First-principles data

Compound  Symmetry  System  lab value  Method  Remark  Result
In2O6Pb3  I4/mmm, tetragonal  -  -  DFT (PBEsol)  -  electron effective mass 0.46 m_e
Cd3Se4Zn  P-43m, cubic  -  -  Stillinger-Weber (force field)  -  volume 26.4 Å³/atom
As2In5P3  Cm, monoclinic  -  As2In5P3 (alloy, F-43m): band gap = 0.93 eV (film, 4 K, photoluminescence)  hybrid DFT (HSE06)  -  theoretical band gap 1.03 eV
nickel trialuminide (NiAl3)  R-3m, rhombohedral  -  -  DFT (r2SCAN)  -  mean Fermi velocity 7.355 10⁵ m/s
h-boron nitride  -  -  band gap = 5.97 eV (h-BN, approximate)  GW (G0W0 from PBE)  -  theoretical band gap 5.08 eV
lanthanum indate (LaInO3)  P3m1, trigonal  -  -  DFT (PBE)  -  theoretical smallest direct gap 1.760 eV
CsAg4Se3  P4/mmm  -  -  DFT (LDA)  -  density 7.132 g/cm³; mean distance to the nearest neighbour 2.738 Å; lattice constant a 4.254 Å; lattice constant c 10.31 Å; mean distance from the Ag site to its 8 nearest neighbours 2.836 Å
Pd5Pt3  Cmm2, orthorhombic  -  -  EAM (force field)  -  bulk modulus 256 GPa
CuPd3  Cmmm, orthorhombic  biaxial ε∥ = -1.6%, (001) plane  -  DFT (PBE)  -  volume 14.4 Å³/atom
Li5O5Sb  C2/m, monoclinic  -  -  DFT (PBE)  -  electron effective mass 0.52 m_e
NbTi3O8  Cmmm  -  -  MACE-MPA-0 (machine-learned potential)  -  bulk modulus 187 GPa
Ge4Si  R-3m, rhombohedral  -  -  DFT (PBEsol)  -  lattice constant a 3.975 Å; lattice constant c 48.62 Å; density 4.772 g/cm³; mean distance to the nearest neighbour 2.420 Å
Zr2SiGeO8  Pmmm  -1.5% biaxial strain in the (010) plane, other dimensions held  -  DFT (PBEsol)  -  mean distance to the nearest neighbour 1.903 Å; shortest distance from Zr to its first shell of neighbours 1.972 Å; longest distance from Zr to its first shell of neighbours 2.079 Å
Hf2W  Cmmm, orthorhombic  -  -  DFT (PBEsol)  -  volume 19.1 Å³/atom
Ag2Ni3  R-3m, rhombohedral  -  -  DFT (PBEsol)  -  formation energy 0.20 eV/atom
HfO2  I4/m  -  HfO2 (P21/c): volume = 11.53 Å³/atom (diffraction)  PET-OMat-S (machine-learned potential)  -  volume 14.6 Å³/atom
Cr2KNaSe4  C2/m, monoclinic  alternating spin-up and spin-down (010) planes  -  HSEsol  -  theoretical band gap 1.52 eV
MnS6Sr2Ti  Fm-3m, cubic  -  -  DFT (LDA)  -  formation energy -1.40 eV/atom
Ni2In-type Mn2Sn  -  -  -  DFT (LDA)  doubtful: it includes the strain energy of another functional's geometry  formation energy 0.37 eV/atom
infinite-layer CaCuO2  -  -  bulk modulus = 96 GPa  DFT (PBEsol)  -  bulk modulus 135 GPa
ruthenium (Ru)  Fm-3m, cubic  -  -  PW91  -  density of states within about 0.2 eV of the Fermi level 1.123 states/eV per atom; mean Fermi velocity 6.656 10⁵ m/s
Bi5Sb3Se12  Pm, monoclinic  -  -  DFT (r2SCAN)  -  lattice constant a 11.62 Å; lattice constant b 4.089 Å; lattice constant c 12.39 Å; density 6.648 g/cm³; mean distance to the nearest neighbour 2.721 Å; β of the conventional cell 90.12 °
Co2Rh2Ru  I4/mmm, tetragonal  -  -  MACE-MPA-0 (machine-learned potential)  -  volume 13.0 Å³/atom
In3Cu5O4  C2  +2.25% biaxial strain in the (100) plane  -  HSE06+D3(BJ)  doubtful: the step to a band edge, which was taken from another method's bands, may not hold here  theoretical smallest direct gap 0.644 eV